With r2SCAN+D3(BJ), we obtain for Sb substituting for Se (site 4 of 4) in SnPtSe4 [P-3m1] (1 in 24) a density of states within about 0.4 eV of the Fermi level of 0.182 states/eV per atom.

In experiments on undoped MgGeO3 (Pbca), the optical gap is 5.68 eV (polycrystal, 295 K, diffuse reflectance). With HISS, we obtain for a S-for-O substitution (4-fold site) in post-perovskite MgGeO3 (substitution level 1/18) a computed widest gap near the Fermi level of 3.770 eV and a computed gap between filled and empty levels of 3.770 eV.

With HSE06 hybrid DFT, we obtain for a (101)-cut slab of NbRh (around 11 Å in thickness) a computed band gap of 0.00 eV.

Calculations on a Pd-for-Pt substitution (site 1 of 5) in Pt12InSn3 [P4/mmm, no. 123] (substitution level 1/24) with r2SCAN+rVV10 yield a substitution energy of -0.11 eV.